compound & symmetry & case & method & result & experiment \\
\hline
ScWN3 & C2/m & - & PBEsol & computed direct gap E$_{g}$,dir 0.478 eV & - \\
C$_{2}$As$_{2}$O$_{6}$S$_{2}$ & C2/c & under 6 GPa & r2SCAN+D3(BJ) & computed direct gap E$_{g}$,dir 2.038 eV & - \\
C$_{14}$H$_{12}$O$_{8}$S$_{4}$ & P$\bar{1}$ & - & TASK & computed direct gap E$_{g}$,dir 1.094 eV & - \\
C$_{10}$Br$_{8}$N$_{2}$ & P2$_{1}$/c & under 2 GPa & HSE06+D3(BJ) & computed direct gap E$_{g}$,dir 3.341 eV & - \\
Mg2MnWO6 & No. 14 & spins alternating (001) planes & N12-SX & computed direct gap E$_{g}$,dir 1.820 eV; maximum local spin moment 4.429 μB & - \\
Rb$_{2}$SrZn$_{2}$S$_{4}$ & C2/m & - & TASK & computed direct gap E$_{g}$,dir 4.037 eV & - \\
Ga$_{4}$Al$_{4}$Se$_{7}$S & P3m1 & (0001) biaxial strain, ε = +4.5% & r2SCAN+D3(BJ) & computed direct gap E$_{g}$,dir 0.496 eV & - \\
PbCdSnS$_{3}$ & P3m1 & - & r2SCAN+SOC & computed direct gap E$_{g}$,dir 0.571 eV & - \\
MgCd$_{6}$ZnS$_{8}$ & P$\bar{4}$2m & under 1 GPa & LC-ωPBE & computed direct gap E$_{g}$,dir 7.533 eV & - \\
BeMg$_{2}$SeTe$_{2}$ & Imm2 & +2.4% biaxial strain in (010), no Poisson relaxation & HSEsol & computed direct gap E$_{g}$,dir 2.578 eV; 50th-percentile optical transition energy 5.930 eV & - \\
Ca$_{2}$B$_{2}$SiO$_{7}$ & P$\bar{4}$2$_{1}$m & ε = +2% along [100], all other strain components zero & GW (G0W0 from PBEsol) & computed direct gap E$_{g}$,dir 8.251 eV & - \\
Rb$_{2}$PdH$_{6}$ & Fm$\bar{3}$m & (001) biaxial strain, ε = +0.5% & HSE06 & computed direct gap E$_{g}$,dir 4.542 eV; E(ε) − E(0) 0.071 meV/atom; direction-averaged in-plane stress σ$_{ip}$ (positive for tension) 0.130 GPa & - \\
K2CdSn & Cmcm & - & r2SCAN0 & computed direct gap E$_{g}$,dir 1.348 eV & - \\
PdSiSe3 & C2/m & +2% uniaxial strain along [100] & GW (G0W0 from r2SCAN) & computed direct gap E$_{g}$,dir 2.325 eV & - \\
Mg$_{4}$CdHgSe$_{6}$ & P1 & - & WC & computed direct gap E$_{g}$,dir 1.434 eV & - \\
Mg2Hg2S3Te & R3m & - & HSE06 & computed direct gap E$_{g}$,dir 0.683 eV & - \\
alpha-strontium aluminate & - & -1.5% biaxial strain in (010), no Poisson relaxation & HSE06 & computed direct gap E$_{g}$,dir 6.209 eV; 50th-percentile optical transition energy 13.23 eV & unstrained SrAl2O4 (P21): band gap 6.5 eV \\
Al2B6N5P3 & P3m1 & - & TM & computed direct gap E$_{g}$,dir 0.972 eV & - \\
Mg$_{3}$Be$_{2}$Se$_{4}$Te & R3m & - & HISS & computed direct gap E$_{g}$,dir 2.421 eV & - \\
FeSbTe & P2$_{1}$/c & uniaxially strained by +0.75% along [100] & HLE17 & computed direct gap E$_{g}$,dir 0.397 eV & - \\
potassium thiogallate (KGaS$_{2}$) & C2 & - & HSE06 & computed direct gap E$_{g}$,dir 4.169 eV & - \\
3R-Lu$_{2}$CCl$_{2}$ & - & uniaxially strained by +1% along [1$\bar{1}$00] & HSE06+D3(BJ) & computed direct gap E$_{g}$,dir 1.855 eV & - \\
CsInS$_{2}$ & R$\bar{3}$m & - & HSE06 & computed direct gap E$_{g}$,dir 3.005 eV; hole eff. mass (directional harmonic avg.) 0.700 m₀ & - \\
BeCd$_{4}$S$_{5}$ & I$\bar{4}$ & (001) biaxial strain, ε = +2.25% & HSE06 & computed direct gap E$_{g}$,dir 2.477 eV; hole eff. mass (directional harmonic avg.) 0.438 m₀; E(ε) − E(0) 4.419 meV/atom; direction-averaged in-plane stress σ$_{ip}$ (positive for tension) 1.461 GPa & - \\